## orthorhombic Tl₂AlF₅ in Cmcm, No. 63, In_Tl, substituted fraction x = 1/8
PBEsol results
calculated widest gap near the Fermi level: 2.994 eV
calculated gap between filled and empty levels: 2.994 eV

## monoclinic SrGe₂O₅ in C2/c, No. 15, Rb_Sr, substituted fraction x = 1/4
evGW0@r2SCAN results
calculated widest gap near the Fermi level: 2.434 eV
calculated gap between filled and empty levels: 2.257 eV

## trigonal ordered Mg₀.₃₇₅Cd₀.₁₂₅Zn₀.₅O in P3m1, No. 156, neutral V_Zn (site 1 of 4), periodic cell with 48 atoms
DD-RSH-CAM results
calculated widest gap near the Fermi level: 1.730 eV
largest spin moment on one atom: 0.520 μB

## tetragonal scheelite BiVO₄
AM05 results
calculated widest gap near the Fermi level: 2.168 eV
calculated gap between filled and empty levels: 2.168 eV

## Rb3KZn2Ge2 in Pm, Cs substituting for Rb (site 3 of 3), 1 in 12
HSE06 results
calculated widest gap near the Fermi level: 0.842 eV
calculated gap between filled and empty levels: 0.842 eV

## rhombohedral Cd₂Zn₅Te₇ in R3m, No. 160, Sb_Cd (site 1 of 2), substituted fraction x = 1/6
HSE06 results
remark: doubtful
calculated widest gap near the Fermi level: 0.728 eV
calculated gap between filled and empty levels: 0.000 eV
net spin moment of the cell: 0.000 μB
largest spin moment on one atom: 0.000 μB

## monoclinic MgCd₂Zn₃Te₆ in Pm, No. 6, neutral V_Te (site 4 of 6), periodic cell with 24 atoms
HSE06 results
calculated widest gap near the Fermi level: 1.738 eV
calculated gap between filled and empty levels: 1.738 eV

## monoclinic BaCuCrTe₃ in P2₁/m, No. 11, neutral Teᵢ, periodic cell with 24 atoms
CAM-B3LYP results
calculated widest gap near the Fermi level: 2.969 eV
calculated gap between filled and empty levels: 2.969 eV
net spin moment of the cell: 12 μB
largest spin moment on one atom: 3.420 μB

## SrNb2O6 in C2/m
r2SCAN results
calculated widest gap near the Fermi level: 4.100 eV
calculated gap between filled and empty levels: 4.100 eV
expt.: SrNb2O6 (P21/c): band gap = 4.18 eV (powder, UV-vis diffuse reflectance absorption edge)

## MgS in Pmmn, Au substituting for Mg (site 2 of 2), 1 in 24
HSE06 results
calculated widest gap near the Fermi level: 2.476 eV
calculated gap between filled and empty levels: 1.213 eV
net spin moment of the cell: 1 μB
largest spin moment on one atom: 0.309 μB

## monoclinic Cs₆Fe₂O₅ in Cm, No. 8
SCAN0 results
calculated widest gap near the Fermi level: 3.814 eV
calculated gap between filled and empty levels: 3.814 eV
largest spin moment on one atom: 3.585 μB

## cubic Y₂O₃, P_O, substituted fraction x = 1/24
HSE06 results
calculated widest gap near the Fermi level: 1.910 eV
calculated gap between filled and empty levels: 1.910 eV
net spin moment of the cell: 1 μB
largest spin moment on one atom: 0.362 μB
expt.: undoped Y2O3 (Ia-3): band gap = 5.6 eV (approximate)

## rhombohedral CuInS₂ in R3m, No. 160, neutral V_S (next to 3 Cu and 1 In), periodic cell with 28 atoms
HSE06 results
calculated widest gap near the Fermi level: 1.109 eV
calculated gap between filled and empty levels: 1.109 eV
expt.: undoped CuInS2 (chalcopyrite): band gap = 1.5 eV (direct, rounded value)

## rhombohedral ordered Sc₀.₄In₀.₄Ga₀.₂N in R3̄m, No. 166, neutral Ga_Sc, periodic cell with 30 atoms
MN12-SX results
calculated widest gap near the Fermi level: 2.321 eV
calculated gap between filled and empty levels: 2.321 eV

## cubic Ba₂SrSeO₆ in Fm3̄m, No. 225, Br_O, substituted fraction x = 1/24
r2SCAN results
calculated widest gap near the Fermi level: 1.247 eV
calculated gap between filled and empty levels: 0.635 eV

## Ni2Mo3O8 in P63mc, neutral O vacancy (next to 3 Mo), 26-atom cell
HSE06 results
calculated widest gap near the Fermi level: 2.032 eV
calculated gap between filled and empty levels: 2.032 eV
net spin moment of the cell: 8 μB
largest spin moment on one atom: 1.748 μB
expt.: undoped Ni2Mo3O8 (polar hexagonal A2Mo3O8 (kamiokite type), P63mc): band gap = 1.7 eV (single crystal, optical transmittance)